Computed values

wurtzite gallium arsenide by LDA => lowest optical phonon at the zone centre (negative if imaginary) 54.87 cm⁻¹
Be15V6Ni8 in Fm-3m by PBE => lattice constant a 10.36 Å
β-bismuth monoiodide by GW (G0W0@PBE) (remark: doubtful: the step to a band edge, which was taken from another method's bands, may not hold here) => theoretical band gap 1.36 eV; vs measured: band gap 0.12 eV (at 316 K, by angle-resolved photoemission, on a single crystal)
TaAl in R-3m by r2SCAN => density of states within about 0.2 eV of the Fermi level 0.575 states/eV per atom
wurtzite cadmium telluride in P6_3mc by revPBE+D3(BJ) => shear modulus (Hill average) 9.91 GPa, Young's modulus (Hill average) 27.67 GPa, elastic constant C11 56.62 GPa, elastic constant C12 40.93 GPa, elastic constant C13 33.72 GPa; vs measured: CdTe (F-43m): shear modulus 14.2 GPa, Young's modulus 36.5 GPa (polycrystal, 298 K, hot-pressed)
TlIn2 in P6/mmm by r2SCAN (remark: doubtful) => density of states within about 0.2 eV of the Fermi level 0.509 states/eV per atom, mean Fermi velocity 9.490 10⁵ m/s
LuOH in Fddd, at 9 GPa by LDA => theoretical smallest direct gap 2.347 eV
RuNiSi2 in P21 by PBEsol => shortest distance from Ru to its first shell of neighbours 2.365 Å, longest distance from Ru to its first shell of neighbours 2.904 Å
MoNbAl6 in C2/m, at 8 GPa by LAK => density of states within about 0.2 eV of the Fermi level 0.346 states/eV per atom
PtSeTe in P3m1 by rev-vdW-DF2 => formation energy -0.32 eV per atom
Pb2TiMnO6 in P4/mmm by LDA => magnetic moment 0.30 μB per atom
AlInGa6Sb6As2 in Imm2 by r2SCAN => longest distance from Sb to its first shell of neighbours 2.733 Å